Computed values

GGA-PBE predicts that FeNiB2 (Amm2) (+2.4% biaxial strain in the (001) plane) has a lattice parameter along the a axis of 3.067 Å, a lattice constant b of 2.984 Å, a c lattice constant of 7.227 Å, a crystallographic density D_x of 6.838 g/cc, an average nearest-neighbor distance of 1.956 Å and a minimum first-shell distance around Fe of 2.086 Å. GGA-PBE predicts that GeSi5 (Cmc21) has a lattice parameter along the a axis of 3.883 Å, a lattice constant b of 10.83 Å, a c lattice constant of 12.82 Å, a crystallographic density D_x of 2.626 g/cc and an average nearest-neighbor distance of 2.368 Å. GGA-PBE predicts that TaW₃Si₈ (I4/mmm) (+1% strain applied along the [001] axis) has a lattice parameter along the a axis of 4.574 Å, a c lattice constant of 16.06 Å, a crystallographic density D_x of 9.458 g/cc, an average nearest-neighbor distance of 2.648 Å, a minimum first-shell distance around Ta of 2.653 Å and a largest Ta–ligand distance in the first coordination shell of 2.689 Å. In the lab, unstrained SiC (21R, R3m) shows a = 3.079, c = 52.88 Å. In the lab, unstrained SiC (α, P63mc) shows a density of 3220 kg/m³, or 3.22 g/cm³ (298 K). GGA-PBEsol gives 21R-SiC (R3m) (-0.75% uniaxial strain along [1-100]) a lattice parameter along the a axis of 3.065 Å, a c lattice constant of 52.93 Å, a crystallographic density D_x of 3.233 g/cc, an average nearest-neighbor distance of 1.879 Å, a minimum first-shell distance around C of 1.878 Å and a largest C–ligand distance in the first coordination shell of 1.894 Å. GGA-PBEsol gives ordered In₀.₃₇₅Al₀.₆₂₅N (P3m1) a lattice parameter along the a axis of 3.260 Å, a c lattice constant of 21.33 Å, a crystallographic density D_x of 5.002 g/cc, an average nearest-neighbor distance of 1.940 Å, a minimum first-shell distance around Al of 1.872 Å and a largest Al–ligand distance in the first coordination shell of 1.964 Å. GGA-PBEsol predicts that Pb₂HfTiO₆ (I4/m) (+0.8% biaxial strain parallel to (001)) has a lattice parameter along the a axis of 5.683 Å, a c lattice constant of 8.029 Å, a crystallographic density D_x of 9.438 g/cc, an average nearest-neighbor distance of 2.114 Å, a minimum first-shell distance around Hf of 2.060 Å and a largest Hf–ligand distance in the first coordination shell of 2.078 Å. GGA-PBE gives Hf₃Zr₂C₂N₃ (Cm) (+1.5% biaxial strain parallel to (100)) a lattice parameter along the a axis of 10.76 Å, a lattice constant b of 3.307 Å, a c lattice constant of 8.110 Å, a crystallographic density D_x of 10.42 g/cc, an average nearest-neighbor distance of 2.287 Å and a minimum first-shell distance around Zr of 2.307 Å. Experiment gives Ca2In (Pnma) a = 7.275, b = 5.371, c = 9.99 Å (diffraction, on the paper's own axes). GGA-PBEsol gives Ca₂In (Pnma) (-1% biaxial strain parallel to (001)) a lattice parameter along the a axis of 7.013 Å, a lattice constant b of 5.258 Å, a c lattice constant of 9.886 Å, a crystallographic density D_x of 3.552 g/cc, an average nearest-neighbor distance of 3.241 Å and a minimum first-shell distance around Ca of 3.204 Å. GGA-PBE predicts that Ti₂Ni₂GeSi₃ (Pm) (+2% strain applied along the [100] axis) has a lattice parameter along the a axis of 6.029 Å, a lattice constant b of 2.879 Å, a c lattice constant of 6.538 Å, a crystallographic density D_x of 5.413 g/cc, an average nearest-neighbor distance of 2.430 Å and a minimum first-shell distance around Ni of 2.311 Å. GGA-PBE gives CsRbSnBr₂Cl₄ (I-4m2) a lattice parameter along the a axis of 7.665 Å, a c lattice constant of 10.66 Å, a crystallographic density D_x of 3.387 g/cc, an average nearest-neighbor distance of 2.812 Å, a minimum first-shell distance around Cl of 2.485 Å and a largest Cl–ligand distance in the first coordination shell of 2.485 Å. Experimentally, unstrained BaTiO3 (P4mm) has a density of 6.017 g/cm³ (theoretical (fully dense) density). Experimentally, unstrained BaTiO3 (R3m) has a = 5.655, c = 6.955 Å (diffraction). GGA-PBEsol gives rhombohedral barium titanate (-3% strain applied along the [0001] axis) a lattice parameter along the a axis of 5.673 Å, a c lattice constant of 6.736 Å, a crystallographic density D_x of 6.186 g/cc, an average nearest-neighbor distance of 2.066 Å, a minimum first-shell distance around O of 1.899 Å and a largest O–ligand distance in the first coordination shell of 1.899 Å. GGA-PBE gives Mg2Zn3O5 (R3m) (at 6 GPa) a lattice parameter along the a axis of 3.224 Å, a c lattice constant of 39.23 Å, a crystallographic density D_x of 4.581 g/cc, an average nearest-neighbor distance of 1.964 Å, a minimum first-shell distance around Mg of 1.956 Å and a largest Mg–ligand distance in the first coordination shell of 1.961 Å.